First-principles data

- caesium dichlorobromide (R$\bar{3}$m): LDA Θ$_{D}$ (elastic) 164.8 K
- ordered Zn$_{0.5}$Cd$_{0.5}$Sb$_{2}$ (Pc): PET-OMat-S (machine-learned potential) VRH shear modulus G 16.14 GPa, modulus of elasticity (Hill average) 41.62 GPa, ω$_{max}$(Γ) of the simulation cell 179.4 cm⁻¹, alloy formation enthalpy from the Pna21 parent compounds ZnSb$_{2}$ and CdSb$_{2}$ 4.256 meV/atom, VRH Poisson's ratio 0.289, longitudinal wave velocity of the polycrystalline aggregate 3.212 km/s
- BrCl$_{2}$K (R$\bar{3}$m): LDA C13 11.44 GPa, C33 44.18 GPa, C44 9.39 GPa, VRH Poisson's ratio 0.347, longitudinal wave velocity of the polycrystalline aggregate 3.255 km/s, speed of sound (shear waves, polycrystal) 1.576 km/s
- Al$_{2}$Ga$_{3}$InSb$_{6}$ (Pmm2): r2SCAN compression modulus 52 GPa
- AgAl$_{6}$Cu (Fm$\bar{3}$m): LDA (remark: without LO-TO splitting) highest phonon wavenumber at q = 0 (without LO–TO splitting) 364 cm⁻¹
- NaBeAs (P63/mmc): r2SCAN atomic volume 18.6 A^3/atom [measured: volume 18.85 Å³/atom (diffraction)]
- Mg2SiGeO6 (C2/m): PBE0-1/3 (remark: doubtful: it includes the strain energy of another functional's geometry) alloy formation enthalpy from the Cmcm parent compounds MgSiO$_{3}$ and MgGeO$_{3}$ 9.566 meV/atom
- Ba$_{4}$Zn (I4/mmm): r2SCAN lowest ω$_{opt}$(Γ) (< 0 if imaginary) 22.75 cm⁻¹
- silicon carbide (P4$_{2}$/mnm), +0.8% biaxial strain in the (001) plane: HSE06 calculated bandgap 3.03 eV [measured: unstrained SiC (4H, P63mc): band gap 3.23 eV (approximate)]
- CaNi2B2 (C2/c): PBEsol Θ$_{D}$ (elastic) 544.6 K
- BiGa$_{4}$NP$_{2}$ (Pmm2): PBEsol atomic volume 20.0 A^3/atom
- Br$_{3}$NY$_{2}$ (C2/m): r2SCAN D$_{calc}$ 4.436 g/cm^3, mean distance to the closest neighbouring atom 2.587 Å, a 17.62 Å, length of lattice vector b 3.866 Å, length of lattice vector c 11.38 Å, conventional unit cell angle β 123.5 °
- Sc3S2 (R-3m), -1.2% uniaxial strain along [0001]: LDA atomic volume 18.3 A^3/atom
- Ca3MgO4 (Cmmm): MACE-MPA-0 (machine-learned potential) E$_{form}$ -2.96 eV/atom
- Ba$_{2}$NbO$_{6}$Sn (Fm$\bar{3}$m): HSE06 atomic volume 14.8 A^3/atom
- AsIn$_{4}$NP$_{2}$ (P$\bar{4}$m2): LDA atomic volume 22.7 A^3/atom